Calculated properties

## Fe$_2$CoNi [P2/m, no. 10]
GGA-PBEsol results
magnetic moment: 1.9 μB per atom

## cubic CaF$_2$, (001) in-plane biaxial strain of +2%
r²SCAN results
calculated band gap E$_g$: 7.5 eV
measured: unstrained CaF2 (Fm-3m): band gap = 12.0 eV (298 K)

## C15 CaAl2 [Fd-3m]
GGA-PBEsol results
V/N: 21 Å³ per atom
measured: volume = 21.49 Å³/atom (diffraction)

## RuMnO$_4$ [Cmmm, no. 65]
RPBE results
remark: doubtful
V/N: 10 Å³ per atom

## In$_3$GaP$_2$As$_2$ [Amm2, no. 38], P = 0.5 GPa
HSE06@PBE results
calculated E$_g$^dir: 0.839 eV

## stishovite (SiO$_2$), P = 8 GPa
GW (G0W0@PBE) results
calculated band gap E$_g$: 8.3 eV
measured: SiO2 (P42/mnm) at ambient pressure: optical gap = 8.75 eV (single crystal, 290 K, optical absorption threshold)

## W$_3$S$_4$Se$_2$, 2D slab, +1.5% uniaxial strain along the shortest lattice vector
GGA-PBEsol results
length of lattice vector a: 3.236 Å
b lattice parameter: 16.50 Å
mean NN distance: 2.422 Å
vertical distance between the top and bottom atoms: 3.290 Å
shortest W–X distance (X in the first shell): 2.385 Å
distance from W to its farthest first-shell neighbor: 2.529 Å

## Ba$_2$RuNbO$_6$ [P4/mmm, no. 123], (110) in-plane biaxial strain of +3%
vdW-DF2 results
near-Fermi-level density of states (DOS, window half-width ≈ 0.2 eV): 0.298 states/eV per atom
spin polarization ratio near the Fermi energy: -36.30 %
maximum spin magnetic moment on a single atom: 0.876 μ_B
energy difference ΔE with respect to the unstrained lattice: 20.59 meV atom⁻¹
mean biaxial stress (tension positive): 7.049 GPa

## SrBaZr$_2$O$_6$ [P4/mmm, no. 123]
GGA-PBE results
calculated band gap E$_g$: 3.2 eV

## cuprite Cu$_2$O
vdW-DF results
V/N: 14 Å³ per atom
measured: volume = 12.96 Å³/atom (diffraction)

## Al3As2Sb [P3m1], -0.75% uniaxial strain along [0001]
PET-MAD-S 1.6 (machine-learned potential) results
softest optical mode frequency at q = 0 (negative if unstable): 54.44 1/cm

## ZnF2 [P42/mnm], on the lattice of MgF2
GGA-PBEsol results
calculated E$_g$^dir: 3.418 eV
measured: unstrained ZnF2 (P42/mnm): band gap = 7.0 eV

## HfSi5N8 [R-3m]
GFN1-xTB (tight binding) results
remark: doubtful
average electron effective mass: 2.84 m_e

## CoRuGeSi [Pmn21]
GGA-PBE results
magnetic moment: 0.1 μB per atom

## NaCl-type SrS
PBE+D3 results
total (electronic + ionic) dielectric constant: 11
measured: static permittivity = 9.4

## Ag2Mn3VO8 [R-3m]
PET-OMat-S (machine-learned potential) results
softest optical mode frequency at q = 0 (negative if unstable): -431.2 1/cm

## ordered Sn$_{2.5}$Ge$_{0.5}$C$_2$ [R3m, no. 160]
GGA-PBE results
near-Fermi-level density of states (DOS, window half-width ≈ 0.2 eV): 0.316 states/eV per atom

## Hf2GeTiO8 [P-42m]
LDA results
remark: doubtful: it includes the strain energy of another functional's geometry
ΔH$_f$: -3.4 eV atom⁻¹

## NaLi$_3$Cr$_2$O$_6$ [P2/c, no. 13]
PBE+U results
magnetic moment: 0.0 μB per atom

## Cs$_2$Pt$_3$S$_2$Se$_2$ [Fmm2, no. 42]
SevenNet-l3i5 (machine-learned potential) results
remark: without LO-TO splitting
highest phonon wavenumber at q = 0 (without LO–TO splitting): 305 1/cm

## elpasolite Cs$_2$NaYCl$_6$
LAK results
calculated band gap E$_g$: 5.7 eV

## Fe5Co3Pt2 [P4/mmm]
MACE-MPA-0 (machine-learned potential) results
remark: without LO-TO splitting
highest phonon wavenumber at q = 0 (without LO–TO splitting): 256 1/cm

## CdZnCl4, sheet
PW91 results
EA: 3.9 eV

## Co$_2$NiIn$_3$ [P$\bar{3}$m1, no. 164]
GGA-PBE results
ΔH$_f$: 0.1 eV atom⁻¹

## PtAu [P$\bar{6}$m2, no. 187]
r²SCAN results
ΔH$_f$: 0.0 eV atom⁻¹

## InAl$_3$N$_3$As [P3m1, no. 156]
PET-MAD-S 1.6 (machine-learned potential) results
V/N: 14 Å³ per atom

## Pd$_6$GeSi$_5$ [P4mm, no. 99]
AM05 results
near-Fermi-level density of states (DOS, window half-width ≈ 0.4 eV): 0.250 states/eV per atom

## LuGa$_2$AlSe$_6$ [R3, no. 146]
HSE06@PBE results
calculated E$_g$^dir: 0.994 eV

## trirutile MgTa$_2$O$_6$
GGA-PBE results
harmonic average of the effective mass of holes over crystal directions: 1.916 m_e

## HfZrTi$_2$O$_8$ [I$\bar{4}$, no. 82], (001) in-plane biaxial strain of +1%
MACE-MPA-0 (machine-learned potential) results
V/N: 11 Å³ per atom

## CdMg$_6$Se$_3$Te$_4$ [R3m, no. 160]
GGA-PBEsol results
ΔH$_f$: -0.9 eV atom⁻¹

## Al$_2$NbRu$_3$ [P4/mmm, no. 123]
GGA-PBEsol results
near-Fermi-level density of states (DOS, window half-width ≈ 0.2 eV): 0.404 states/eV per atom
polarization-averaged intraband plasma energy: 4.912 eV
intraband plasma energy for polarisation parallel to the basal plane: 4.992 eV
free-carrier plasma energy in the c direction: 4.748 eV
⟨ρλ⟩ (orientational average): 12.82 10⁻¹⁶ Ω m²
in-plane ρ$_0$ × λ (⊥ c): 13.34 10⁻¹⁶ Ω m²